First-principles data

formula, space group, case, experimental value, theory, atomic volume [A^3/atom]
PdFr2F6, "Fm-3m, cubic", -, -, PBEsol, 21.0
AlIn3P3As, "Cm, monoclinic", +1.2% biaxial strain in the (010) plane, -, r²SCAN, 25.3
Zn3STe2, "P1, triclinic", -, -, PET-OMat-S (machine-learned potential), 23.7
ZnCdSSe, "P6_3mc, hexagonal", -2% biaxial strain in the (10-10) plane, -, r²SCAN, 23.6
LiCoC4O4, P-43m, at 8 GPa, -, PBEsol, 14.8
Cu5Au, "P-62m, hexagonal", -, -, PBEsol, 12.4
BaGa2B2O7, R32, -, BaGa2B2O7 (Cmcm): volume = 12.36 Å³/atom (diffraction), r²SCAN, 15.7
Ga2Ca3CdAg2S8, "P1, triclinic", at 8 GPa, -, PBEsol, 18.6
Al3CuCo2, "P4/mmm, tetragonal", -, -, PBEsol, 11.8
HgRb2F6, "Fm-3m, cubic", -1.6% uniaxial strain along [001], -, PET-OMat-S (machine-learned potential), 19.8
SnS2, "R-3m, rhombohedral", -, -, r2SCAN+D3(BJ), 23.0
RuScNa2O6, "P4/mmm, tetragonal", P4/mmm order with 33% unlike pairs, -, r²SCAN, 12.3
InAlHgS2Te2, "C2, monoclinic", -, -, PBEsol, 28.5
Sn5C4O, "Immm, orthorhombic", +1.5% biaxial strain in the (001) plane, -, MACE-MPA-0 (machine-learned potential), 14.0
AlMnGe, "Pmmn, orthorhombic", spins 90° spiral, AlMnGe (P4/nmm): volume = 15.15 Å³/atom (diffraction), PBEsol, 14.5
Pb5Cu, "P4/mmm, tetragonal", -, -, r²SCAN, 27.8